DFT results

PET-OMat-S (machine-learned potential) run on wurtzite GaP (P63mc) finished: single-crystal elastic constant C44 = 39.48 GPa
SevenNet-0 (machine-learned potential) run on hcp aluminum finished: single-crystal elastic constant C44 = 21.55 GPa, Hill-averaged Poisson ratio = 0.369, polycrystalline longitudinal sound velocity = 6.257 km/s, transverse elastic wave velocity in the polycrystal = 2.848 km/s, elastic Debye temperature θD = 375.8 K; vs observed: Al (Fm-3m): Poisson's ratio 0.34, longitudinal speed of sound 6.32 km/s (at 5 MHz), transverse speed of sound 3.04 km/s (298 K); Al (phase not stated): Debye temperature 428 K (mostly from low-temperature calorimetry)
SevenNet-0 (machine-learned potential) run on Cu2InAlO4 (P-3m1) finished: single-crystal elastic constant C44 = 17.09 GPa, Hill-averaged Poisson ratio = 0.376, polycrystalline longitudinal sound velocity = 5.759 km/s, transverse elastic wave velocity in the polycrystal = 2.568 km/s, elastic Debye temperature θD = 375.1 K
SevenNet-0+D3(BJ) (machine-learned potential) run on Bi3SbSe6 (R3m) finished: single-crystal elastic constant C44 = 16.70 GPa, Hill-averaged Poisson ratio = 0.353
PET-OMAD-S (machine-learned potential) run on HfMoN2 (P-6m2) finished: single-crystal elastic constant C44 = 150.1 GPa, Hill-averaged Poisson ratio = 0.253, polycrystalline longitudinal sound velocity = 6.622 km/s, transverse elastic wave velocity in the polycrystal = 3.809 km/s, elastic Debye temperature θD = 572.2 K
PET-OMat-S (machine-learned potential) run on InGa2Al2Sb5 (R3m) finished: single-crystal elastic constant C44 = 21.98 GPa
SevenNet-l3i5 (machine-learned potential) run on LiSr3SbO6 (R-3c) finished: single-crystal elastic constant C44 = 39.62 GPa, Hill-averaged Poisson ratio = 0.279, polycrystalline longitudinal sound velocity = 5.433 km/s, transverse elastic wave velocity in the polycrystal = 3.008 km/s, elastic Debye temperature θD = 408.6 K
PET-OMat-S+D3(BJ) (machine-learned potential) run on YInN2 (I41/amd) finished: single-crystal elastic constant C44 = 108.8 GPa, Hill-averaged Poisson ratio = 0.253, polycrystalline longitudinal sound velocity = 6.443 km/s, transverse elastic wave velocity in the polycrystal = 3.706 km/s, elastic Debye temperature θD = 512.9 K